{"compound": "CsCl-type FeAl", "system": "+3% shear deformation between [001] and [110]", "method": "hybrid DFT (HSE06)", "remark": "doubtful: the cells may be in different spin or electronic states, so their differences needn't come from the stated change", "density of states N(E) averaged over approximately EF ± 0.2 eV [states/eV per atom]": 0.164, "spin polarization around the Fermi energy [%]": -18.96, "max. atomic spin moment ms [Bohr magnetons]": 1.036, "measured": "unstrained FeAl (Pm-3m): ordered moment = 0 μB (for Fe)"}
{"compound": "TaIrCoZn", "space_group": "No. 216", "method": "DFT-LDA", "density of states N(E) averaged over approximately EF ± 0.2 eV [states/eV per atom]": 0.699, "Fermi-surface average of vF [10⁵ m/s]": 2.893, "spin polarization around the Fermi energy [%]": -7.22, "max. atomic spin moment ms [Bohr magnetons]": 0.544}